[GGA-PBE] TiRh3 (Pm-3m): electronic density of states near the Fermi level (within about 0.2 eV) = 0.867 states/eV per atom, mean Fermi velocity ⟨v_F⟩ = 4.199 10⁵ m/s
[GGA-PBE] ZrCrCN (R3m, #160) (remark: not the ground state): heat of formation = -0.71 eV per atom
[GGA-PBE] NbZrHfN₃ (P3m1, #156), uniaxial strain ∥ [0001]: +3% (remark: doubtful): strain energy E_s = 9.543 meV atom⁻¹
[PBE+D3(BJ)] Si₂CGe (P-4m2, #115), -2% isotropic strain within the (001) plane: electronic density of states near the Fermi level (within about 0.2 eV) = 0.232 states/eV per atom, strain energy E_s = 7.497 meV atom⁻¹, average in-plane normal stress (+ tensile, − compressive) = -3.512 GPa
[PBE+D3(BJ)] ordered CdS₀.₅Se₀.₅ (R3m, #160), +2% isotropic strain within the (0001) plane: strain energy E_s = 5.607 meV atom⁻¹, average in-plane normal stress (+ tensile, − compressive) = 1.678 GPa
[GGA-PBE] ReMoS4 (Pmma), at 2 GPa: electronic density of states near the Fermi level (within about 0.4 eV) = 0.401 states/eV per atom
[GGA-PBEsol] chalcopyrite InCuSe₂ (I-42d, #122), -0.75% isotropic strain within the (001) plane: cell volume per atom = 24.0 Å3/atom [observed: unstrained InCuSe2 (I-42d): volume = 24.30 Å³/atom (293 K, diffraction)]
[LDA] CuBiSeO (P4/nmm, #129), under 16 GPa pressure (remark: without LO-TO splitting): highest-frequency Γ mode without LO–TO splitting = 491 1/cm
[PET-OMat-S (machine-learned potential)] Al₂Ga₃N₃Sb₂ (R3m, #160): heat of formation = -0.27 eV per atom
[PBEsol+D3(BJ)] Bi₂Se₂Te, 2D form, strained +0.75% along both in-plane axes: EA = 4.74 eV
[PBE0@PBE] ordered SrHf₀.₅Zr₀.₅O₃ (P4/mmm, #123), under 4 GPa pressure: calculated smallest valence-to-conduction band gap at the same k-point = 6.409 eV
[GGA-PBE] GeWTe₃, 2D form: VBM depth below vacuum = 4.31 eV
[SCAN] CSi₂O₆ (C222, #21): m_e* = 0.53 m₀
[GGA-PBE] Co₂Si (Fm-3m, #225), ferromagnetic: cell volume per atom = 12.2 Å3/atom [observed: Co2Si (Pnma): volume = 10.89 Å³/atom (diffraction)]
[PBE0] InGaAlN3 (Cc), +0.8% uniaxial strain along [010]: calculated E_gap = 3.39 eV
[GGA-PBE] ordered Hf₀.₂₅Ti₀.₂₅Zr₀.₅O₂ (Immm, #71): calculated E_gap = 2.54 eV